Simulation summary

Compound & Symmetry & Case & Functional & Remark & Result & measured \\
\hline
layered hexagonal scandium nitride & - & - & PBEsol & doubtful & static permittivity 34.5 & ScN (Fm-3m): static permittivity = 29.5 (film, spectroscopic ellipsometry) \\
Bi2FeAlO6 & R3 & +3% uniaxial strain along [0001] & PW91 & - & net moment 0.50 μB/atom & - \\
ZrSSe & - & sheet & PBEsol & - & energy of formation -1.30 eV/atom & - \\
HgSO4 & Pmn21 & - & PBE & doubtful & calculated band gap 1.33 eV & band gap = 4.13 eV (298 K, UV-Vis-NIR transmittance) \\
AlScY$_2$Ba$_4$Se$_{10}$ & Cm & - & PET-OMat-S (machine-learned potential) & - & volume 30.5 Å³/atom & - \\
BAl$_3$P$_2$As$_2$ & Pmm2 & - & PBE & - & lowest optical phonon at the zone centre (negative if imaginary) 83.49 cm⁻¹ & - \\
MoHfO$_5$ & C2 & P = 8 GPa & PET-OMAD-S+D3(BJ) (machine-learned potential) & - & volume 11.1 Å³/atom & - \\
silver chloride (AgCl) & I4$_1$/amd & - & PBE0@PBE & - & calculated smallest direct gap 3.959 eV & AgCl (Fm-3m): smallest direct gap = 5.15 eV \\
lonsdaleite silicon & - & - & PBE & - & volume 20.4 Å³/atom & Si (Fd-3m): volume = 20.02 Å³/atom (298 K, diffraction) \\
Ru$_2$Ni & P$\bar{3}$m1 & - & r2SCAN & - & volume 12.7 Å³/atom & - \\
W$_2$NbCN$_2$ & P3m1 & - & PET-OMat-S (machine-learned potential) & - & energy of formation -0.47 eV/atom & - \\
NbTaO$_5$ & Cm & strained +6.75% in shear between [100] and [010] & r2SCAN & - & mean distance to the nearest neighbour 1.873 Å; shortest distance from Ta to its first shell of neighbours 1.846 Å; longest distance from Ta to its first shell of neighbours 2.169 Å & - \\
anti-CdCl2-type cesium oxide & - & -2.25% biaxial (0001) strain at constant perpendicular cell length & r2SCAN & without LO-TO splitting & top optical phonon 295 cm-1 & - \\
In2O & Pn-3m & - & r2SCAN+D3(BJ) & - & density of states within about 0.2 eV of the Fermi level 0.436 states/eV per atom & - \\
CsCl-type TiNi & - & - & LDA & - & bulk modulus 199 GPa & bulk modulus = 140 GPa (B2) \\
ZnO & F-43m & - & HSE06@PBE & - & calculated smallest direct gap 2.339 eV & band gap = 3.27 eV (zinc blende) \\